Computed values

rev-vdW-DF2 gives rhombohedral MoSTe (R3m, #160) ((0001) biaxial strain, ε = +1%) a volume of 21.4 Å^3/atom.
GGA-PBEsol gives tetragonal caesium tungstate (I-42m, #121) a lowest optical-branch frequency at the BZ center (negative for an imaginary mode) of 31.55 1/cm, a relative permittivity ε_r (electronic contribution, averaged over directions) of 2.205, a mean long-wavelength refractive index of 1.485 and an optical anisotropy Δn (n_e − n_o) of 0.003.
GGA-PBEsol predicts that tetragonal TaW7 (P4/mmm, #123) has an isotropic shear modulus μ (Hill approximation) of 148.4 GPa, an E_Hill of 383.9 GPa, a C11 of 499.8 GPa, a C12 of 234.9 GPa, a C13 of 197.0 GPa and a C33 of 527.6 GPa.
HSE predicts that beta-krypton(II) fluoride (P = 0.5 GPa) has a theoretical E_g (direct) of 5.000 eV.
GGA-PBEsol predicts that hexagonal Zr3Ta3SiAs2 (P-62m, #189) has a volume of 17.6 Å^3/atom.
r²SCAN gives orthorhombic Co2MnNiB2 (Fmm2, #42) (under +1.5% shear between [001] and [100]) a ⟨d_NN⟩ of 2.129 angstrom, a distance from nickel to the closest atom in its first coordination shell of 2.152 angstrom and a longest center-to-vertex distance in the Ni coordination polyhedron of 2.722 angstrom.
LDA gives Zr3Rh2NiGa3 (P-62m) (remark: doubtful: it includes the strain energy of another functional's geometry) a formation energy per atom of -0.81 eV atom⁻¹.
mBEEF predicts that rock-salt cadmium monoxide has a volume of 13.4 Å^3/atom. In experiments on CdO (Fm-3m), the volume is 12.94 Å³/atom (diffraction).
HISS gives rhombohedral LuFClI (R3m, #160) (same cell size and shape as LaFClI) a theoretical E_g (direct) of 4.728 eV.
rMS-RPBEl gives orthorhombic TiTa2C2 (Immm, #71) a density of states N(E) averaged over approximately E_F ± 0.4 eV of 0.446 states/eV per atom.
r²SCAN predicts that Zr3W (Immm) has a crystal density of 8.983 g/cm³, a ⟨d_NN⟩ of 2.837 angstrom, a cell length a of 3.433 angstrom, a b lattice parameter of 4.929 angstrom, a unit cell dimension c of 9.996 angstrom and a ⟨d_NN⟩ (Zr site, 14-fold coordination) of 3.236 angstrom.
r²SCAN gives tetragonal NbRuZn2 (P4/mmm, #123) a theoretical band gap of 0.00 eV.
HSE predicts that orthorhombic Ni3Au3Pd2 (C222, #21) has a formation energy per atom of -0.17 eV atom⁻¹.
SG4 predicts that ScSi2 (Cmcm) has a density of states N(E) averaged over approximately E_F ± 0.2 eV of 0.358 states/eV per atom.
r²SCAN predicts that rhombohedral Mg3Sb2O8 (R-3m, #166) has a formation energy per atom of -2.10 eV atom⁻¹.
GGA-PBEsol predicts that trigonal Al4PAsSb2 (P3m1, #156) has a volume of 25.2 Å^3/atom.
MS-PBEl predicts that alpha-tungstic oxide (P4/nmm, #129) ((100) biaxial strain, ε = -2.4%) has a volume of 13.9 Å^3/atom. In the lab, unstrained WO3 (P4/nmm) shows a volume of 13.83 Å³/atom (diffraction).
LDA predicts that orthorhombic Pt3Zn (Fmmm, #69) has a theoretical band gap of 0.00 eV.
r²SCAN predicts that orthorhombic BaZnAgSnGe (Imm2, #44) has a formation energy per atom of -0.41 eV atom⁻¹.
vdW-DF2 predicts that trigonal TlGeSbBr6 (P312, #149) (remark: doubtful: it relaxed to a cell whose proportions differ from the given one's by over 8%; without LO-TO splitting) has an ω_max(Γ) of 166 1/cm.
rMS-RPBEl gives rhombohedral ordered Ge0.75Si0.25 (R3m, #160) a volume of 22.4 Å^3/atom.
GGA-PBEsol predicts that TaCu5 (P4/mmm) has a volume of 12.4 Å^3/atom.
HSE gives MgAg2SiS4 (I-4) a conduction-band effective mass of 0.25 mₑ.
GGA-PBEsol gives orthorhombic Y2Mn2FeCoGe4 (C222, #21) an YMnFeGe2–YMnCoGe2 mixing energy (I-4m2 endmembers as reference) of -5.393 meV per atom, a Poisson's ratio ν_H in the Hill approximation of 0.286, a polycrystalline P-wave velocity of 5.508 km/s, a v_t (polycrystal) of 3.014 km/s and a Debye temperature derived from elastic moduli of 398.6 K.
LDA gives rhombohedral Ga5N2PAs2 (R3m, #160) a theoretical band gap of 0.00 eV.
HSE predicts that rhombohedral Y3AlN4 (R-3m, #166) has a theoretical E_g (direct) of 2.227 eV.
vdW-DF-cx gives rhombohedral In3BP4 (R3m, #160) (same cell size and shape as Ga3BP4) a theoretical band gap of 0.00 eV.
GGA-PBEsol predicts that monoclinic BeHgS2 (Cm, #8) ((001) biaxial strain, ε = +0.75%) has an energy relative to the unstrained structure of 0.696 meV per atom and a mean in-plane normal stress in the tension-positive convention of 0.782 GPa.
optB88-vdW gives tetragonal K2AuBr4 (P4/mmm, #123) a C44 of 7.23 GPa, a Poisson's ratio ν_H in the Hill approximation of 0.273, a polycrystalline P-wave velocity of 2.478 km/s, a v_t (polycrystal) of 1.385 km/s and a Debye temperature derived from elastic moduli of 142.6 K.
r²SCAN gives hexagonal Hf2Ti3NbN6 (P-6m2, #187) a density of states N(E) averaged over approximately E_F ± 0.4 eV of 0.326 states/eV per atom.
r²SCAN predicts that B7P2Bi3Sb2 (R3m) has a volume of 17.3 Å^3/atom.
PBEsol+D4 gives zinc-blende aluminium arsenide ((111) biaxial strain, ε = +2%) a lowest optical-branch frequency at the BZ center (negative for an imaginary mode) of 345.5 1/cm, a relative permittivity ε_r (electronic contribution, averaged over directions) of 9.624, a mean long-wavelength refractive index of 3.102 and an optical anisotropy Δn (n_e − n_o) of -0.042. Experiment gives unstrained AlAs (F-43m) an electronic permittivity of 8.16 (300 K) and a refractive index of 3 (at 827 nm, at about 1.5 eV).